{"compound": "Ba3SiS4O", "space_group": "R3m, rhombohedral", "system": "fixed Ba3GeS4O cell", "method": "HSE06 hybrid DFT", "lowest zone-centre optic mode frequency (negative when imaginary) [cm⁻¹]": 40.43}
{"compound": "Zr2TiAl", "space_group": "Fm-3m", "method": "r2SCAN meta-GGA", "remark": "doubtful", "lowest zone-centre optic mode frequency (negative when imaginary) [cm⁻¹]": 172.3}
{"compound": "ScSbFe2O6", "space_group": "R3, rhombohedral", "system": "fixed ScSbNi2O6 cell", "method": "optB86b-vdW", "magnetic moment per atom [μ_B/atom]": 0.80}
{"compound": "YPd2Al3", "space_group": "P6/mmm, hexagonal", "system": "ε_biax = -1.5% in the (10-10) plane", "method": "HISS", "theoretical E_g [eV]": 0.00}
{"compound": "Mg2Bi2S4IBr", "space_group": "Cm, monoclinic", "method": "HSE06 hybrid DFT", "theoretical E_g [eV]": 2.86}
{"compound": "Cr4Se5S3", "space_group": "Cm, monoclinic", "method": "rVV10", "formation enthalpy [eV/atom]": -0.53}
{"compound": "MgCdZn2Te3S", "space_group": "Cm, monoclinic", "method": "HSE06 hybrid DFT", "remark": "doubtful: it includes the strain energy of another functional's geometry", "ΔE_mix vs. P-42m MgCdZn2S4 and P-42m MgCdZn2Te4 [meV per atom]": 35.67}
{"compound": "ε-Ti2N", "space_group": "P42/mnm, tetragonal", "system": "uniaxially strained by -0.75% along [110]", "method": "PET-OMat-S (machine-learned potential)", "V/N [A^3/atom]": 12.4, "measured": "unstrained Ti2N (P42/mnm): volume 12.37 Å³/atom (diffraction)"}
{"compound": "GaAl3SbAs3", "space_group": "R3m, rhombohedral", "method": "DFT-LDA", "lowest zone-centre optic mode frequency (negative when imaginary) [cm⁻¹]": 45.34}
{"compound": "HfPt2Au", "space_group": "I4/mmm, tetragonal", "system": "ε_biax = -0.5% in the (001) plane", "method": "DFT (PBEsol)", "density of states within about 0.2 eV of the Fermi energy [states/eV per atom]": 0.295, "average Fermi velocity [10⁵ m/s]": 6.799, "strain energy E_s [meV per atom]": 0.727, "direction-averaged in-plane stress σ_ip (positive for tension) [GPa]": -1.465}
{"compound": "Pb4CdTe3Se2", "space_group": "C2/m, monoclinic", "method": "BEEF-vdW", "V/N [A^3/atom]": 33.2}
{"compound": "Cs2PbF6", "space_group": "P-3m1", "system": "at 6 GPa", "method": "DFT (PBEsol)", "theoretical E_g [eV]": 3.72}
{"compound": "SrCaGe", "space_group": "F-43m, cubic", "method": "PBEsol0", "remark": "without LO-TO splitting", "ω_max(Γ) [cm⁻¹]": 164}
{"compound": "MgTiO3", "space_group": "Cmcm, orthorhombic", "method": "HSE06 hybrid DFT", "crystal density [g/cc]": 4.157, "avg. NN distance r_NN [Å]": 1.966, "cell parameter a [Å]": 2.861, "unit-cell parameter b [Å]": 9.364, "cell length c [Å]": 7.168, "average Ti-site bond length (6 nearest neighbors) [Å]": 1.954, "measured": "MgTiO3 (hexagonal, R-3): density 3.91 g/cm³"}
{"compound": "CdZn4STe4", "space_group": "I-4", "method": "DFT (PBEsol)", "remark": "doubtful", "average high-frequency dielectric constant": 8.712, "directionally averaged long-wavelength refractive index": 2.952}
{"compound": "Mo", "space_group": "Im-3m, cubic", "system": "ε_biax = +1.6% in the (110) plane", "method": "r2SCAN meta-GGA", "density of states within about 0.2 eV of the Fermi energy [states/eV per atom]": 0.576, "average Fermi velocity [10⁵ m/s]": 8.100, "Drude ħω_p (rms average over x, y and z) [eV]": 8.493, "⟨ρλ⟩ (orientational average) [10⁻¹⁶ Ω m²]": 6.351, "strain energy E_s [meV per atom]": 10.84, "direction-averaged in-plane stress σ_ip (positive for tension) [GPa]": 6.822, "measured": "Mo (Im-3m): product of resistivity and mean free path 7.7 10⁻¹⁶ Ω m² (film, 295 K, by Fuchs' model, Fuchs-Sondheimer fit of resistivity against thickness); unstrained Mo (Im-3m): plasma energy 7.5 eV"}